First-principles data

According to r2SCAN, a Ta dopant on a Hf site (TaHf) in HfGe₂ (P3₂12, trigonal) (1 of 9 replaced) has a density of states within about 0.4 eV of the Fermi level of 0.317 states/eV per atom.
According to r2SCAN, the (001) facet of ScAgTe₂ (P-42₁m, tetragonal) (d_slab = 4.6 Å) has an ionization potential of 5.89 eV.
At the r2SCAN+rVV10 level, NbPtSi (Pnma, orthorhombic) shows a density of states within about 0.4 eV of the Fermi level of 0.524 states/eV per atom.
At the BEEF-vdW level, a neutral H interstitial in HfCoAs (Pnma) (24-atom cell, from the pure elements) (remark: doubtful: it includes the strain energy of another functional's geometry) shows a formation energy of 0.76 eV.
According to r2SCAN, an In dopant on an Al site (InAl) (next to 2 As and 2 P) in Ga₂AlP₂As (Pmm2, orthorhombic) (1 of 4 replaced) has a lattice constant a of 3.935 Å, a lattice constant b of 3.932 Å, a lattice constant c of 16.70 Å, a mean distance from the doped site to its 4 nearest neighbours of 2.552 Å and a change in volume per atom of 1.881 %.
According to r2SCAN, a neutral Pd interstitial in Pd3Bi2S2 (I213) (28-atom cell) has a largest shift of a host atom of 0.343 Å.
At the r2SCAN+SOC level, a neutral C vacancy defect (VC) (5-fold site) in Hf₆C₅ (R-3m, rhombohedral) (33-atom supercell, C-rich conditions) (remark: doubtful: it includes the strain energy of another functional's geometry) shows a formation energy of 0.57 eV.
According to r2SCAN+rVV10, CaMg₂Cu₂ (I4/mmm, tetragonal) has a density of states within about 0.4 eV of the Fermi level of 0.439 states/eV per atom.
At the r2SCAN level, the (100) facet of Nb₂CN (Imm2, orthorhombic) (d_slab = 8.9 Å) shows a surface energy of 2.83 J/m2.
At the vdW-DF-C09 level, neutral Pb on the S site (PbS) in MgPbSSe (P2/m, monoclinic) (32-atom simulation cell) shows a net spin moment of the cell of 1.973 μB and a largest spin moment on one atom of 0.697 μB.
According to HSEsol, a Cd dopant on a Te site (CdTe) (4-fold site) in Ga₂Te₅ (I4/m, tetragonal) (1 of 20 replaced) has a theoretical widest gap near the Fermi level of 1.499 eV and a theoretical gap between filled and empty levels of 1.499 eV. In the lab, Ga2Te5 (I4/m) shows a smallest direct gap of 1.36 eV (film, optical absorption corrected for scattering).
According to r2SCAN+SOC, a Sn dopant on an In site (SnIn) (next to 1 As and 5 Sb) in In₇As₃Sb₄ (C2/m, monoclinic) (1 of 21 replaced) has a density of states within about 0.4 eV of the Fermi level of 0.471 states/eV per atom.